{"formula": "Mg2P2Se6", "sg": "R-3, #148", "xc": "r2SCAN, of the electrons alone, at long wavelengths", "Δn": 0.448, "refraction index": 2.460}
{"formula": "K3SiF7", "sg": "P4/mbm", "xc": "r2SCAN, of the electrons alone, at long wavelengths", "Δn": 0.007, "refraction index": 1.398}
{"formula": "sulvanite-type TaCu3S4", "xc": "r2SCAN, of the electrons alone, at long wavelengths", "Δn": 0.000, "refraction index": 2.443, "measured": "TaCu3S4 (P-43m): refractive index = 2.45 (film, at 477 nm, optical interference fringes)"}
{"formula": "LiBeF3", "sg": "Cc", "xc": "r2SCAN, of the electrons alone, at long wavelengths", "Δn": 0.011, "refraction index": 1.313, "measured": "LiBeF3 (phase not stated): refractive index = 1.35"}
{"formula": "CuKSe", "sg": "P63/mmc, #194", "xc": "r2SCAN, of the electrons alone", "Δn": 0.851, "refraction index": 2.539}
{"formula": "AgLaOS", "sg": "P4/nmm", "xc": "r2SCAN, of the electrons alone", "Δn": 0.077, "refraction index": 2.509}
{"formula": "Bi4Cd2O7I2", "sg": "P21", "xc": "r2SCAN, of the electrons alone, at long wavelengths", "Δn": 0.107, "refraction index": 2.311}
{"formula": "CsGaTe2", "sg": "C2/c", "xc": "r2SCAN, of the electrons alone, at long wavelengths", "Δn": 0.335, "refraction index": 2.287}
{"formula": "Cu3KS2", "sg": "C2/m, #12", "xc": "r2SCAN, of the electrons alone, at long wavelengths", "Δn": 0.489}
{"formula": "NbRb3Te4", "sg": "P-421c, #114", "xc": "r2SCAN, of the electrons alone, at long wavelengths", "Δn": 0.008, "refraction index": 2.204}
{"formula": "K2SnAs2O6", "sg": "R-3m", "xc": "HSE06, of the electrons alone, at long wavelengths", "Δn": 0.230, "refraction index": 1.791}
{"formula": "TlF", "sg": "Pbcm, #57", "xc": "r2SCAN, of the electrons alone, at long wavelengths", "Δn": 0.055, "refraction index": 2.110, "measured": "refractive index = 2.055 (at 589 nm)"}